crystal	space group	case	method	remark	average volume per atom [Å^3/atom]	expt.
orthorhombic C2H3P	Cmc2_1	-	r2SCAN+rVV10	-	13	-
rhombohedral CaFeAs2O6	R3	-	PET-OMat-S (machine-learned potential)	-	15	-
tetragonal ordered Mg0.6Hg0.4Se	I-4m2	under biaxial strain of +0.75% in the (001) plane	DFT-PBEsol	-	27	-
ScIn2SiTe2	C2/c	at 1 GPa	SOGGA11	-	26	-
trigonal PbMgZnSe3	P3m1	-	DFT-PBEsol	-	28	-
orthorhombic W2CoAg	Pmm2	-	EAM (force field)	-	16	-
cubic MgLa3Ru	Pm-3m	under biaxial strain of -0.5% in the (001) plane	DFT-r2SCAN	-	34	-
W2MoReSe8	Imm2	+1% biaxial strain in the (010) plane	GFN1-xTB (tight binding)	doubtful: it relaxed to a cell whose proportions differ from the given one's by over 8%	19	-
tetragonal ordered AlAs0.75Sb0.25	P-4m2	-	PET-OMat-S (machine-learned potential)	-	25	-
cubic Cu7Cd	Fm-3m	P = 10 GPa	DFT-r2SCAN	-	12	-
orthorhombic Ba3Si4	Immm	-	MACE-MPA-0 (machine-learned potential)	-	29	-
orthorhombic Be2GeSiAs4	Fmm2	-	DFT-PBEsol	-	19	-
inverse spinel Mg2TiO4	Imma	under biaxial strain of +1.5% in the (010) plane	rigid-ion Morse (force field)	-	11	-
tetragonal Sr6AgIn	I4/mmm	+1.5% strain applied along the [110] axis	DFT-r2SCAN	-	44	-
cubic SrCd5	F-43m	-	MS-PBEl	-	25	-
monoclinic Ni7PtAl4	Pm	-	HISS	-	12	-
tetragonal Al4N2AsSb	P-4m2	-	MS-B86bl	-	17	-
Bi2Te3-type In2Te3	-	-	DFT (LDA)	-	29	In2Te3 (F-43m): volume 35.18 Å³/atom (diffraction)
rhombohedral Mg3HgZnS5	R3m	under biaxial strain of +1% in the (11-20) plane	DFT-HSE06	-	23	-
tetragonal VNi2Si3	P-4m2	-	SevenNet-l3i5 (machine-learned potential)	-	13	-
rhombohedral Tl2NiV3O8	R-3m	-	PBE+U	-	13	-
NaTaO2	P63/mmc	-	vdW-DF-C09	-	11	-
PuSb	Fm-3m	+1.5% biaxial strain in the (001) plane	DFT (LDA)	-	29	unstrained PuSb (Fm-3m): volume 30.15 Å³/atom (diffraction)
rhombohedral Sr2CoGe	R3m	-1% strain applied along the [0001] axis	DFT-PBEsol	-	30	-
rhombohedral LiTiPb2O6	R3	-	DFT-r2SCAN	-	13	-
rhombohedral HfTi2Cr2N5	R3m	R3m ordering, 20% unlike pairs	DFT-PBEsol	-	9	-
triclinic C9H7P3	P-1	-	HSE06+D3(BJ)	-	13	-
orthorhombic RuRhCo6	Pmm2	-	DFT-PBEsol	-	11	-
monoclinic Ag2NiPbO4	P2/m	-	CHGNet 0.3.0 (machine-learned potential)	not the ground state	15	-
tetragonal Fe3Al4	I4/mmm	-	DFT-HSE06	-	14	-
orthorhombic LaO3	Cmcm	-	DFT-r2SCAN	-	13	-
tetragonal Mg2Sc2Co	I4/mmm	P = 8 GPa	PET-OMat-S (machine-learned potential)	-	18	-